{"compound": "cubic CsGeBr3", "space_group": "Pm-3m", "method": "LDA (VWN)", "electron effective mass [m_e]": 0.08}
{"compound": "wurtzite ZnS", "space_group": "P6_3mc", "system": "uniaxial ε_[0001] = -3%, ε_⊥ = 0", "method": "vdW-DF", "electron effective mass [m_e]": 0.18, "experiment": "unstrained ZnS (P63mc): electron mass 0.28 m_e (experimental value quoted from Madelung's 1992 compilation)"}
{"compound": "B1 CaTe", "system": "at p = 1.5 GPa", "method": "rev-vdW-DF2", "electron effective mass [m_e]": 0.34}
{"compound": "antiperovskite Ca3NSb", "system": "keeping the Ca3NBi lattice", "method": "r2SCAN+rVV10", "electron effective mass [m_e]": 0.21}
{"compound": "orthorhombic ordered In0.5Al0.5N", "space_group": "Pmc2_1", "system": "keeping the GaAlN2 lattice", "method": "r2SCAN+D3(BJ)", "electron effective mass [m_e]": 0.27}
{"compound": "AgScO2", "space_group": "P63/mmc", "system": "on the lattice of AgGaO2", "method": "GGA-PBEsol", "electron effective mass [m_e]": 0.55}
{"compound": "akimotoite (MgSiO3)", "system": "at p = 12 GPa", "method": "GGA-PBEsol", "electron effective mass [m_e]": 0.41}
{"compound": "rhombohedral HfSiC2", "space_group": "R3m", "system": "under biaxial strain of -2.4% in the (0001) plane", "method": "GGA-PBE", "remark": "doubtful", "electron effective mass [m_e]": 0.61}